Calculated properties

Task: estimate the DFT-LDA result for HgZn3Se3Te (Pm).
Answer: calculated widest band gap in the vicinity of the Fermi level 0.283 eV and calculated electronic gap between occupied and empty levels 0.283 eV

Task: estimate the DD-RSH-CAM result for neutral Se_i in Li4SSe (P4/mmm) (48-atom supercell).
Answer: calculated widest band gap in the vicinity of the Fermi level 4.180 eV and calculated electronic gap between occupied and empty levels 4.180 eV

Task: estimate the DFT (PBEsol) result for a neutral Cs vacancy in Cs2UO2Cl4 (C2/m) (36-atom cell).
Answer: calculated widest band gap in the vicinity of the Fermi level 2.231 eV and calculated electronic gap between occupied and empty levels 0.000 eV

Q: What does HSE06 hybrid DFT give for Sc substituting for Ca in Ca2WO5 (C2) (1 in 8) (remark: doubtful)?
A: The calculated widest band gap in the vicinity of the Fermi level is 3.440 eV, the net spin magnetic moment per cell is 0.000 Bohr magnetons and the max. atomic spin moment ms is 0.210 Bohr magnetons.

In experiments on HgO (Pnma), the band gap is 1.9 eV (powder).
Q: What does HSE06+D3(BJ) give for HgO (P3_221)?
A: The calculated widest band gap in the vicinity of the Fermi level is 2.510 eV and the calculated electronic gap between occupied and empty levels is 2.510 eV.

Measurements on undoped MgSiO3 (enstatite, Pbca) find a band gap of 8.8 eV (300 K, normal-incidence specular reflectance).
Task: estimate the HLE16 result for Fe substituting for Si in akimotoite (MgSiO3) (R-3) (25% Fe).
Answer: calculated widest band gap in the vicinity of the Fermi level 2.932 eV and calculated electronic gap between occupied and empty levels 0.000 eV

Task: estimate the DD-RSH-CAM result for Hg_Cd (next to 3 S and 1 Te) in MgCd2STe2 (P3m1) (on 1 of 8 sublattice sites).
Answer: calculated widest band gap in the vicinity of the Fermi level 1.474 eV and calculated electronic gap between occupied and empty levels 1.474 eV

Experiment gives Si0.5Ge0.5 (alloy, amorphous) an optical gap of 1.45 eV (film, hydrogenated a-Si,Ge:H, about 50 at.% Ge, glow discharge, Tauc plot).
Q: What does r2SCAN meta-GGA give for Cu_Si in zinc-blende SiGe (on 1 of 27 sublattice sites)?
A: The calculated widest band gap in the vicinity of the Fermi level is 0.286 eV and the calculated electronic gap between occupied and empty levels is 0.000 eV.

Task: estimate the MS0 result for a neutral Li interstitial in KLi2As (R-3m) (52-atom cell).
Answer: calculated widest band gap in the vicinity of the Fermi level 1.009 eV and calculated electronic gap between occupied and empty levels 0.000 eV

Q: What does DFT (PBEsol) give for Si substituting for O in GdVO4 (I41/amd) (4.17% Si)?
A: The calculated widest band gap in the vicinity of the Fermi level is 1.808 eV and the calculated electronic gap between occupied and empty levels is 0.000 eV.

In the lab, undoped AgNCO (Cmcm) shows an optical gap of 4.0 eV (optical).
Task: estimate the rev-vdW-DF2 result for Na_Ag in AgNCO (Cmcm) (with 12.5% sodium).
Answer: calculated widest band gap in the vicinity of the Fermi level 2.236 eV and calculated electronic gap between occupied and empty levels 2.236 eV

Q: What does HSE06 hybrid DFT give for neutral Vac_N (site 5 of 6) in In5GaN6 (Cm) (36-atom supercell)?
A: The calculated widest band gap in the vicinity of the Fermi level is 1.586 eV and the calculated electronic gap between occupied and empty levels is 0.000 eV.

Q: What does HSE06 hybrid DFT give for neutral Vac_In (site 2 of 5) in In5Al3P7As (R3m) (64-atom supercell) (remark: doubtful: the moment doesn't fit the electron count, so bands are partly filled on this k-mesh)?
A: The calculated widest band gap in the vicinity of the Fermi level is 0.621 eV, the calculated electronic gap between occupied and empty levels is 0.000 eV, the net spin magnetic moment per cell is 2.321 Bohr magnetons and the max. atomic spin moment ms is 0.487 Bohr magnetons.

Experimentally, AgCNS (C2/c) has a band gap of 3.4 eV (powder, nanostructure, diffuse reflectance).
Task: estimate the HSE06 hybrid DFT result for Co_Ag in orthorhombic AgCNS (on 1 of 8 sublattice sites).
Answer: calculated widest band gap in the vicinity of the Fermi level 2.174 eV, calculated electronic gap between occupied and empty levels 2.174 eV, net spin magnetic moment per cell 2 Bohr magnetons and max. atomic spin moment ms 1.800 Bohr magnetons

Q: What does r2SCAN meta-GGA give for neutral Vac_O (next to 2 Hf and 1 Ti) in Hf2TiGeO8 (P2/m) (24-atom supercell)?
A: The calculated widest band gap in the vicinity of the Fermi level is 2.037 eV and the calculated electronic gap between occupied and empty levels is 0.520 eV.

Q: What does PBEsol+SOC give for GaAl4B3P8 (Cm)?
A: The calculated widest band gap in the vicinity of the Fermi level is 0.662 eV and the calculated electronic gap between occupied and empty levels is 0.662 eV.

Task: estimate the DFT-LDA result for K_Sr in cubic perovskite CsSrF3 (on 1 of 8 sublattice sites).
Answer: calculated widest band gap in the vicinity of the Fermi level 6.032 eV and calculated electronic gap between occupied and empty levels 0.000 eV

Task: estimate the DD-PBE0 result for K2NaMnCl6 (I4/m) (remark: doubtful).
Answer: calculated widest band gap in the vicinity of the Fermi level 2.691 eV

Q: What does HSE06 hybrid DFT give for neutral Vac_Sn (4-fold site) in Sn2Ge3SiN8 (R3m) (28-atom supercell)?
A: The calculated widest band gap in the vicinity of the Fermi level is 1.126 eV, the calculated electronic gap between occupied and empty levels is 0.000 eV, the net spin magnetic moment per cell is 4 Bohr magnetons and the max. atomic spin moment ms is 0.693 Bohr magnetons.

Q: What does HSE03 give for Be2PN3 (Cmc2_1)?
A: The calculated widest band gap in the vicinity of the Fermi level is 6.087 eV and the calculated electronic gap between occupied and empty levels is 6.087 eV.

Q: What does DFT-LDA give for neutral Vac_H in tetragonal NaAlH4 (60-atom supercell)?
A: The calculated widest band gap in the vicinity of the Fermi level is 2.141 eV and the calculated electronic gap between occupied and empty levels is 0.667 eV.

Task: estimate the r2SCAN+D3(BJ) result for Rb2PdSSe (Imm2).
Answer: calculated widest band gap in the vicinity of the Fermi level 1.229 eV and calculated electronic gap between occupied and empty levels 1.229 eV

Q: What does DFT-LDA give for Tl_Rb (site 1 of 2) in Rb3InI4 (Cmmm) (on 1 of 12 sublattice sites)?
A: The calculated widest band gap in the vicinity of the Fermi level is 2.602 eV and the calculated electronic gap between occupied and empty levels is 2.602 eV.

Q: What does HSE06 hybrid DFT give for YScO4 (Cm)?
A: The calculated widest band gap in the vicinity of the Fermi level is 5.368 eV and the calculated electronic gap between occupied and empty levels is 5.368 eV.